## AuGaTe$_{2}$ [I-42d]
DFT (PBEsol) results
C$_{44}$: 27.69 GPa
Poisson's ratio (Voigt–Reuss–Hill average): 0.334
aggregate compressional wave velocity V$_{P}$: 3.348 km/s
transverse sound velocity v$_{t}$ of the polycrystalline aggregate: 1.673 km/s
Debye temperature from elastic constants: 180.8 K

## CoNiZn$_{2}$ [P4/mmm]
DFT (PBEsol) results
resistivity ρ at 300 K: 5.6 μΩ cm

## ordered Cd$_{0.2}$Hg$_{0.4}$Zn$_{0.4}$Te [I-4m2]
r2SCAN meta-GGA results
hole eff. mass (directional harmonic avg.): 0.122 m₀

## Nb$_{3}$V$_{2}$Cr [P2/m]
DFT (PBEsol) results
cell volume per atom: 14.9 Å³ per atom

## LiFeZrSnO$_{6}$ [R3]
DFT (PBEsol) results
remark: not the ground state
cell volume per atom: 11.2 Å³ per atom

## rhombohedral AuCa₂N [R3̄m, rhombohedral]
r2SCAN0 results
calculated direct gap E$_{g}$,dir: 2.310 eV

## Li$_{2}$CuP [F-43m], at the lattice parameters of Li$_{2}$CuAs
HSE06 hybrid DFT results
calculated energy band gap: 1.78 eV

## NiRhF$_{6}$ [R-3], (0001) biaxial strain, ε = +1.2%
HSE06 hybrid DFT results
maximum local spin moment: 1.790 μB

## Ge$_{2}$Sb$_{2}$Se$_{5}$ [R3m]
rVV10 results
mass per unit volume: 5.342 g/cm^3
average distance from each atom to its closest neighbor: 2.787 angstrom
length of lattice vector a: 4.049 angstrom
length of lattice vector c: 51.47 angstrom
average nearest-neighbor distance at the 6-coordinate Sb site: 2.940 angstrom

## Rb$_{2}$ThAu$_{2}$Te$_{4}$ [C2/m], at the lattice parameters of K$_{2}$ThAu$_{2}$Te$_{4}$
DFT (PBEsol) results
calculated direct gap E$_{g}$,dir: 0.695 eV

## GaBP$_{2}$ [P3m1], (0001) biaxial strain, ε = -3%
DFT (PBEsol) results
frequency of the lowest Γ-point optical mode (negative values denote imaginary frequencies): 64.75 cm^-1

## RbHgF [P4/nmm]
r2SCAN meta-GGA results
remark: without LO-TO splitting
highest-frequency Γ mode without LO–TO splitting: 182 cm^-1

## GePb2Te3 [P-3m1]
DFT-LDA results
remark: without LO-TO splitting
highest-frequency Γ mode without LO–TO splitting: 144 cm^-1

## trichromium silicide [Fm-3m], uniaxial strain ε = +1.6% along [001]
SevenNet-0 (machine-learned potential) results
cell volume per atom: 11.3 Å³ per atom
expt.: unstrained Cr3Si (Pm-3n): volume 11.81 Å³/atom (diffraction)

## SiBr$_{2}$Cl [C2/m], pressure: 1 GPa
r2SCAN+D3(BJ) results
calculated direct gap E$_{g}$,dir: 4.819 eV

## Hf$_{2}$TiAg [P4/mmm]
r2SCAN meta-GGA results
resistivity ρ at 300 K: 56.4 μΩ cm

## ZnIr$_{2}$Te$_{4}$ [Fd-3m]
DFT (PBEsol) results
E$_{f}$: -0.24 eV atom⁻¹

## FeNi$_{5}$ [P4/mmm]
DFT (PBEsol) results
average DOS within approximately ±0.2 eV of the Fermi level: 1.282 states/eV per atom
DOS spin polarization near E$_{F}$: -70.17 %
G$_{H}$: 105.9 GPa
E$_{VRH}$: 274.2 GPa
C$_{11}$: 400.6 GPa
C$_{12}$: 81.92 GPa

## Ta2WB6 [R-3m]
WC results
E$_{f}$: -0.49 eV atom⁻¹

## SrIn2Se4 [I422]
optB88-vdW results
cell volume per atom: 30.0 Å³ per atom

## Rb$_{2}$InLaS$_{4}$ [P2/m]
DFT (PBEsol) results
remark: without LO-TO splitting
highest-frequency Γ mode without LO–TO splitting: 270 cm^-1

## magnesium carbonate [P321], uniaxial strain ε = -1% along [0001]
HSE06 hybrid DFT results
calculated direct gap E$_{g}$,dir: 7.162 eV

## strontium stannate [R-3]
r2SCAN meta-GGA results
cell volume per atom: 14.7 Å³ per atom
expt.: SrSnO3 (Pnma): volume 13.13 Å³/atom (diffraction)

## In4N2PAs [I-4], +1.5% biaxial strain in the (001) plane
HSEsol results
cell volume per atom: 20.1 Å³ per atom